Q: What does PBEsol give for TaRu3 in Pm-3m?
A: The theoretical density is 14.04 g/cm3, the average nearest-neighbor distance is 2.726 Å, the unit-cell parameter a is 3.855 Å and the average of the 12 shortest interatomic distances from the Ta site is 2.726 Å.

Q: What does r2SCAN give for cubic Ba₂BiSbO₆ (+2.4% biaxial strain in the (001) plane, other dimensions held)?
A: The hole effective mass (harmonic mean over directions) is 0.639 m_e, the strain energy is 16.58 meV/atom and the mean biaxial stress (tension positive) is 6.914 GPa.

Task: estimate the PBE+D3 result for CdI2-type tin(IV) selenide (-1% uniaxial strain along [1-100]).
Answer: computed E_g (direct) 1.062 eV
Measurements on unstrained SnSe2 (CdI2 type, P-3m1) find a smallest direct gap of 1.97 eV (single crystal, 77 K, allowed direct transitions, optical absorption edge).

Q: What does CHGNet 0.3.0 (machine-learned potential) give for PtAu in R3̄m?
A: The cell volume per atom is 16.9 Å3/atom.

Task: estimate the PBEsol result for In₂Hf₂O₇ in C2/m (on the lattice of In2Ge2O7) (remark: doubtful).
Answer: computed E_g (direct) 2.196 eV

Q: What does LDA give for Tl2Ga2SeTe3 in Fmm2 (+1.5% uniaxial strain along [100], other dimensions held) (remark: doubtful: the k-points may have missed a band edge, or a crossing of bands)?
A: The computed band gap E_g is 0.15 eV.

Task: estimate the LDA result for BaMgPCl in P4/nmm (on the lattice of BaMgAsCl).
Answer: D(E) averaged from about 0.2 eV below to about 0.2 eV above E_F 0.126 states/eV per atom

Task: estimate the PBE result for WC-type niobium mononitride.
Answer: formation energy -1.17 eV per atom
Experiment gives NbN (phase not stated) a formation enthalpy of -56.2 kcal/mol (298 K).

Q: What does LAK give for Cs2Pb2Br3I3 in Cmmm (-0.75% biaxial strain in the (010) plane)?
A: The computed E_g (direct) is 1.835 eV.
In the lab, Cs2Pb2Br3I3 (alloy, Pnma) shows a band gap of 2.17 eV (film, 295 K, optical absorption).

Q: What does optB88-vdW give for ordered Ge₀.₁₂₅Sn₀.₈₇₅ in P4̄3m (-0.8% uniaxial strain along [110])?
A: The cell volume per atom is 34.8 Å3/atom.

Q: What does PBE give for copper(I) aluminate (CuAlO₂) in R3m (at 4.5 GPa)?
A: The unit-cell parameter a is 2.815 Å, the c is 16.83 Å, the theoretical density is 5.286 g/cm3, the average nearest-neighbor distance is 1.904 Å and the average of the 4 shortest interatomic distances from the Cu site is 2.242 Å.
Measurements on CuAlO2 (rhombohedral, R-3m) at ambient pressure find a density of 5.104 g/cm³ (X-ray).

Task: estimate the PBE+D3(BJ) result for ordered WS₁.₂Se₀.₈ in Cm (-0.8% biaxial strain in the (001) plane).
Answer: hole effective mass (harmonic mean over directions) 0.708 m_e, strain energy 1.144 meV/atom and mean biaxial stress (tension positive) -1.184 GPa

Q: What does Tersoff (force field) give for SC16 GaAs in Pa-3 (remark: without LO-TO splitting)?
A: The ω_max(Γ) is 317 cm-1.
When GaAs (F-43m) is measured, the highest zone-centre phonon is 269.1 cm⁻¹ (polycrystal, 295 K, micro-Raman).

Q: What does PBE give for GaIn₂P₂As in P3m1?
A: The formation energy is -0.29 eV per atom.

Task: estimate the r2SCAN result for IrCuAl4 in I422.
Answer: D(E) averaged from about 0.2 eV below to about 0.2 eV above E_F 0.344 states/eV per atom

Q: What does PET-OMat-S (machine-learned potential) give for Mo₆TlSe₈ in R3̄?
A: The cell volume per atom is 22.6 Å3/atom.

Task: estimate the r2SCAN result for ordered Si₂.₅Ge₀.₅C₂ in P3m1 (at 16 GPa).
Answer: D(E) averaged from about 0.2 eV below to about 0.2 eV above E_F 0.147 states/eV per atom

Q: What does r2SCAN give for a two-dimensional structure of platinum(IV) sulfide (PtS₂) (+1% biaxial strain in its plane)?
A: The valence band maximum below the vacuum level is 6.63 eV.

Task: estimate the PBE result for Nb₃W₃C₂N₄ in Cm (+1.5% biaxial strain in the (001) plane).
Answer: cell volume per atom 10.8 Å3/atom

Task: estimate the r2SCAN+D3(BJ) result for zirconium(IV) chloride (ZrCl₄) in P2/c.
Answer: cell volume per atom 27.3 Å3/atom
In experiments on ZrCl4 (P2/c), the volume is 27.82 Å³/atom (diffraction).

Q: What does PBEsol give for VNiCu in Imm2 (+3% uniaxial strain along [001])?
A: The first-shell Ni bond distance (max.) is 2.612 Å and the average Poisson strain is -0.837 %.

Task: estimate the PBEsol result for iron diantimonide (FeSb₂) in Pnnm (remark: doubtful).
Answer: D(E) averaged from about 0.4 eV below to about 0.4 eV above E_F 0.667 states/eV per atom and spin polarization ratio near the Fermi energy -57.38 %

Q: What does r2SCAN give for TaSiC₂ in R3m (-1.6% uniaxial strain along [1-100])?
A: The average Poisson strain is 0.362 %.

Q: What does PBEsol give for a sheet of SnSeTe (on the lattice of ZrSeTe)?
A: The computed band gap E_g is 0.00 eV.